Calculated properties

Experiment gives CoO (Fm-3m) a volume of 9.68 Å³/atom (diffraction). When zincblende cobaltous oxide is calculated with r²SCAN, the volume per atom is 11 Å^3/atom. We ran HSE06 on ordered Cd$_{0.5}$Zn$_{0.5}$Se$_{0.5}$S$_{0.5}$ (R3m, no. 160) and found that its volume per atom is 24 Å^3/atom. When Cs$_2$P$_2$S$_6$ (Immm, no. 71) is calculated with r²SCAN, the magnetic moment is 0.0 Bohr magnetons per atom. When Cu$_2$GeTe$_2$Se (Imm2, no. 44) is calculated with r2SCAN+rVV10, the E$_f$ is -0.1 eV per atom. When Cd$_2$SiS$_4$ (I$\bar{4}$, no. 82) (temperature: 300) is calculated with r2SCAN+rVV10, the max. principal κ$_L$ (300 K, BTE, r2SCAN) is 5.21 W/(m K), the Tr(κ$_L$)/3 of the isotopically pure material at 300 K (BTE, r2SCAN functional) is 4.81 W/(m K), the four-phonon scattering rate of heat-carrying phonons normalized to their total rate at 300 K (Boltzmann equation, r2SCAN functional) is 10.6 %, the phonon mean-free-path at a normalised accumulated thermal conductivity of 0.5 at 300 K (Peierls–Boltzmann equation, r²SCAN) is 124.6 nm, the a-axis lattice thermal conductivity at 300 K (r2SCAN, phonon BTE) is 5.21 W/(m K) and the BTE-calculated b-direction phonon thermal conductivity κ$_{ph}$ at 300 K in r2SCAN is 5.21 W/(m K). We ran r²SCAN on the (110) surface plane of MoB-type tungsten monoboride and found that its electron work function is 4.7 eV. When YTlSe$_2$ (R$\bar{3}$m, no. 166) (temperature: 300) is calculated with Boltzmann equation in the hybrid HSE06, the average κ$_L$ at 300 K (HSE06, BTE) is 1.19 W/(m K), the min. principal κ$_L$ (300 K, BTE, HSE06) is 0.76 W/(m K), the anisotropy factor κ$_{lat}$(max)/κ$_{lat}$(min) at T = 300 K from the BTE with the HSE06 hybrid functional is 1.85, the mean frequency-normalised phonon linewidth at 300 K from HSE06 Boltzmann transport is 5.10 % and the off-diagonal fraction κ$_{OD}$/κ$_L$ at 300 K from phonon Boltzmann transport at the HSE06 level is 6.34 %. We ran r²SCAN on AlFe$_3$Tb$_2$ (R$\bar{3}$m, no. 166) and found that its bulk modulus K is 85 GPa. We ran r²SCAN on Sn4Mn6SmGe2 (P6/mmm, hexagonal) (remark: 4f moments left out) and found that its magnetic moment is 0.0 Bohr magnetons per atom. We ran an independent-particle absorption spectrum (r2SCAN, shifted to HSE06's gap) on GePN$_3$ (Cc, no. 9) and found that its calculated blueshift of the optical absorption onset from the electronic band gap is 0.01 eV, its birefringence (λ = 589 nm) is 0.104 and its real part of the complex refractive index at 589 nm is 2.05. When Ba2Mn2Bi2O (P63/mmc) is calculated with r2SCAN+rVV10, the shear modulus is 27 GPa and the modulus of elasticity in tension is 68 GPa. When the (110) surface plane of NbZrSi (Pnma, no. 62) is calculated with r²SCAN, the surface energy per unit area is 2.4 J m⁻². When CaMg5Sb4 (P-3m1) is calculated with perturbation theory (r2SCAN), the ε$_∞$ (AMSET input) is 10.0. When GaZn$_3$LiS$_5$ (P1, no. 1) is calculated with r²SCAN, the r2SCAN-calculated ε$_{inf}$ is 5.09. When ZrDy$_2$S$_5$ (Pnma, no. 62) (temperature: 300, mass of: Zr, mass: 178.5) is calculated with Boltzmann equation in r2SCAN, with Zr's mass set to 178.5, the average lattice thermal conductivity at 300 K (BTE, r2SCAN) with the atomic mass of one element changed is 3.10 W/(m K), the r2SCAN Boltzmann-transport lattice thermal conductivity κ$_l$ along the best-conducting direction at 300 K after mass substitution on one element is 3.39 W/(m K), the minimum over directions of the lattice thermal conductivity κ$_l$ at 300 K from r2SCAN Boltzmann transport with mass substitution on one element is 2.53 W/(m K), the ratio of κ$_{ph}$ along the most conductive direction to that along the least conductive at 300 K with one element assigned a different mass (Boltzmann transport, r²SCAN meta-GGA) is 1.34, the κ$_{lat}$ (avg., isotopically pure, 300 K, r2SCAN-BTE, mass of one element modified) is 3.13 W/(m K) and the average phonon linewidth-to-frequency ratio at 300 K from the r2SCAN Boltzmann transport equation with the mass of one element modified is 1.91 %. In the lab, Bi2Sr2O5 (phase not stated) shows a density of 6.628 g/cm³ (from XRD lattice parameters). When Bi$_2$Sr$_2$O$_5$ (P2$_1$/m, no. 11) is calculated with r²SCAN, the calculated density is 6.55 g/cc, the signed distance to the hull of all other phases (positive above) is -26 meV atom⁻¹ and the E$_{coh}$ is 4.61 eV per atom. When the (013) surface of TlWSbO6 (Ima2) is calculated with r2SCAN+rVV10, the surface energy per unit area is 1.1 J m⁻². When Fe$_5$Tc (P$\bar{3}$m1, no. 164) is calculated with PBEsol, the phonon-limited electrical resistivity at 300 K in the lowest-resistivity direction is 50.81 μΩ·cm, the magnitude of the average transport spin polarization (electron–phonon scattering only) is 0.00 % and the maximum spin polarization of the phonon-limited current over all directions is 0.00 %. We ran r²SCAN on the (116) surface plane of Pd$_7$Fe (I4/mmm, no. 139) and found that its surface energy per unit area is 1.7 J m⁻². When braunite (Mn$_7$SiO$_{12}$) is calculated with r²SCAN, the shear modulus is 70 GPa and the modulus of elasticity in tension is 187 GPa. When stannite-type AZTS is calculated with r2SCAN+rVV10, the static relative permittivity is 10. We ran r2SCAN+rVV10 on the (10$\bar{1}$1) surface plane of Mg$_2$SrSb$_2$ (P$\bar{3}$m1, no. 164) and found that its surface energy per unit area is 0.6 J m⁻². We ran vdW-DF3-opt2 on NbTeSe (R3m, no. 160) and found that its E$_f$ is -0.7 eV per atom. When In$_2$O$_5$P (P$\bar{1}$, no. 2) is calculated with AMSET without the carriers' screening of phonons (r2SCAN's bands fitted to HSE06's, with spin-orbit coupling), the fraction of hole scattering due to polar phonons in the pure crystal at 900 K is 88 %, the AMSET p-type PF_best/PF_worst at 900 K and the optimal doping for the best axis is 1.5, the maximum p-type power factor along the best axis at 900 K from AMSET is 1.2 μW/(cm K²), the AMSET electrical conductivity at 900 K for a hole concentration of 10¹⁹ cm⁻³ is 0.00 S/cm and the hole mobility at p = 10¹⁹ cm⁻³ and 900 K (AMSET) is 0.0 cm²/Vs.